compound  symmetry  system  theory  remark  result  lab value
WMoN  I-4m2, no. 119  -  r²SCAN  -  lattice parameter along the a axis 4.278 angstrom; lattice constant c 7.903 angstrom  -
TiMoN(110) slab  I4_1md, no. 109  4.4 Å thick film  PBEsol  -  electronic DOS in a window of about ±0.2 eV centered on the Fermi energy 1.027 states/eV per atom  -
Co3Al2GeO8  Imm2, no. 44  Ni substituting for Co (Ni_Co) (6-fold site), 1-in-6 replacement  PBEsol  -  lattice parameter along the a axis 5.621 angstrom; b 5.782 angstrom; lattice constant c 8.241 angstrom; average of the 6 shortest interatomic distances from the doping site 2.015 angstrom; ΔV_atom/V_atom -0.101 %  -
RuCoPt3Al5  Amm2, no. 38  -  PBEsol  doubtful: it includes the strain energy of another functional's geometry  formation energy per atom -0.83 eV atom⁻¹  -
ordered CuI0.5Br0.5  P-4m2, no. 115  -  PBEsol  doubtful: differences from other cells or methods may come from unequal k-meshes, smearings or other settings  εs 9.0  -
NaBiO2  P2_1/m, no. 11  -  r²SCAN  -  average volume per atom 18.1 Å³/atom  NaBiO2 (C2/c): volume = 15.60 Å³/atom (diffraction)
ZnCdSn2O6  R3, no. 146  -  PBE  doubtful: it includes the strain energy of another functional's geometry  energy of mixing ΔE_mix (reference states: CdSnO3 and ZnSnO3, both in space group R-3) 11.75 meV/atom  -
Sn3GeTe3Se  R3m, no. 160  -  PBEsol  -  formation energy per atom -0.26 eV atom⁻¹  -
Ag4SeTe  Pc  -  PET-MAD-S 1.6 (machine-learned potential)  doubtful; without LO-TO splitting  highest optical phonon frequency at Γ 152 cm-1  -
TiVSi4  P2_1/m, no. 11  Cr substituting for vanadium (Cr_V), 1-in-4 replacement  r²SCAN  -  electronic DOS in a window of about ±0.4 eV centered on the Fermi energy 0.423 states/eV per atom  -
InGaSbAs(11-20) slab  P3m1, no. 156  8.7 Å thick film  PBE  -  CBM depth below vacuum 3.93 eV  -
Bi2Sb2Te5Se  P1, no. 1  neutral Bi vacancy defect (Vac_Bi) (next to 2 Se and 4 Te), 30-atom supercell, referenced to the pure elements  SevenNet-0 (machine-learned potential)  -  formation energy E_f 1.29 eV  -
InS  P6_3/mmc, no. 194  nanosheet, 1L  PBE+D3(BJ)  -  formation energy per atom -0.55 eV atom⁻¹  -
TiSi2  -  (001) thin film, around 11 angstroms thick, outermost titanium swapped out for zirconium  PBE  -  electronic DOS in a window of about ±0.2 eV centered on the Fermi energy 0.479 states/eV per atom  -
LaMn2Si2  I4/mmm, no. 139  -  PBE  -  average volume per atom 17.1 Å³/atom  volume = 18.03 Å³/atom (diffraction)
ScInNb2S4Se4  Cm, no. 8  nanosheet, number of layers: 2  vdW-DF-cx  doubtful  work function φ 5.49 eV  -